Computed values

Experimentally, BaS (phase not stated) at ambient pressure has a smallest direct gap of 3.94 eV (2 K, at X). With DD-r2SCANH, we obtain for B2 BaS (P = 6 GPa) a calculated smallest direct gap of 2.590 eV. With WC, we obtain for TiCaP2O8 (space group C2/m) ((100) in-plane biaxial strain of +3.6%) a calculated smallest direct gap of 2.370 eV. Calculations on AlGa4CuTe8 (space group P-42m) (uniaxial [001] strain of +3%) with HSE06 yield a calculated smallest direct gap of 1.052 eV and a median optical transition energy of 4.785 eV. In the lab, unstrained AlLaO3 (rhombohedral perovskite, R-3c) shows a band gap of 5.5 eV (single crystal, 300 K, VUV optical absorption). With HSE06@PBE, we obtain for cubic AlLaO3 (space group Pm-3m) ((001) in-plane biaxial strain of -1%) a calculated smallest direct gap of 5.198 eV. Calculations on Na2CsP (space group R-3m) with rMGGAC yield a calculated smallest direct gap of 1.056 eV. Calculations on GeSn2Zn3O6 (space group P4mm) (at 3 GPa) with HSE06 yield a calculated smallest direct gap of 2.461 eV. With r2SCAN0, we obtain for LiNbRhIn (space group F-43m) a calculated smallest direct gap of 2.251 eV. Calculations on Zn2Si2PSb2As (space group C2) ((001) in-plane biaxial strain of +1.5%) with r2SCAN yield a calculated smallest direct gap of 0.606 eV. Measurements on InF3 (R-3c) find a band gap of 8.2 eV. Calculations on InF3 (space group Pm-3m) with PBE0 yield a calculated smallest direct gap of 7.579 eV. Calculations on Pb2CaS3 (space group P-3m1) with r2SCAN yield a calculated smallest direct gap of 1.477 eV. Calculations on Bi2Ba5OSe (space group P4/mmm) with M06-SX yield a calculated smallest direct gap of 0.942 eV. Calculations on AlIn3P2Sb2 (space group Amm2) with MS2 yield a calculated smallest direct gap of 0.346 eV.